Computed values

TlInCuCl2Br2 (Cmcm) was studied in PET-OMAD-S (machine-learned potential), where its formation energy equals -0.7 eV per atom.
Mg4Zn3NiO8 (P3m1) was studied in r2SCAN meta-GGA (remark: doubtful: the run may have ended in a false, metastable or unconverged electronic or spin state), where its formation energy equals -2.1 eV per atom.
BaSrHfS4 (Cmmm) was studied in DFT-LDA (remark: doubtful: it includes the strain energy of another functional's geometry), where its formation energy equals -2.0 eV per atom.
Within DFT-LDA, RbLi2BiCl6 (R-3) (remark: doubtful: it includes the strain energy of another functional's geometry) is found to have a formation energy of -1.7 eV per atom.
Ba3SrNb2O9 (P-3m1) was studied in DFT-LDA (remark: doubtful: it includes the strain energy of another functional's geometry), where its formation energy equals -3.3 eV per atom.
Hf2ZrSnS8 (Pm) was studied in vdW-DF-C09 (remark: doubtful: it includes the strain energy of another functional's geometry), where its formation energy equals -1.5 eV per atom.
Experimentally, ScRh3 (Pm-3m) has a formation enthalpy of -206.8 kJ/mol (powder, direct synthesis calorimetry). Within rVV10, ScRh3 (Pm-3m) (remark: doubtful: it includes the strain energy of another functional's geometry) is found to have a formation energy of -0.6 eV per atom.
Cs2PdSe2 (Pbam) was studied in HSE06 hybrid DFT, where its formation energy equals -1.0 eV per atom.
Within HSE06 hybrid DFT, Zn2CdHgTe4 (I-42m) is found to have a formation energy of -0.5 eV per atom.
Y3ScO6 (R-3) was studied in AM05 (remark: doubtful: it includes the strain energy of another functional's geometry), where its formation energy equals -3.6 eV per atom.
AgCuGa2Te2Se2 (C2) was studied in DFT (PBEsol), where its formation energy equals -0.3 eV per atom.
Within HSE06 hybrid DFT, Mg5STe4 (Imm2) is found to have a formation energy of -1.1 eV per atom.
UPdSn (P63/mmc) was studied in PET-OMat-S (machine-learned potential), where its formation energy equals -0.4 eV per atom.
Within MACE-MPA-0 (machine-learned potential), HfPdSi (P21/m) is found to have a formation energy of -0.9 eV per atom.
Within vdW-DF3-opt2, Ca3GeN3 (R-3) is found to have a formation energy of -1.0 eV per atom.
TiNbCoSi2 (C2/m) was studied in BEEF-vdW, where its formation energy equals -0.7 eV per atom.
Within DFT (PBEsol), CoRu3Cu3 (Imm2) is found to have a formation energy of 0.3 eV per atom.
Within MACE-MPA-0 (machine-learned potential), Ba2Sb2AsP3 (P1) is found to have a formation energy of -0.6 eV per atom.
Within SevenNet-0 (machine-learned potential), Sc2Si3 (Fdd2) is found to have a formation energy of -0.6 eV per atom.
Within HSE06 hybrid DFT, Fe3Al2 (Fdd2) (remark: doubtful: it includes the strain energy of another functional's geometry) is found to have a formation energy of -0.1 eV per atom.
Within DFT (PBEsol), ZnSnSb2 (I-42d) is found to have a formation energy of 0.0 eV per atom.
LaFeCoB2 (I-4m2) was studied in OFR2 (remark: doubtful: it includes the strain energy of another functional's geometry), where its formation energy equals -0.5 eV per atom.
Within TM, Mg3AuZn8 (R3m) (remark: doubtful: it includes the strain energy of another functional's geometry) is found to have a formation energy of -0.1 eV per atom.
Al2GeTe (I-42d) was studied in DFT (PBEsol), where its formation energy equals -0.2 eV per atom.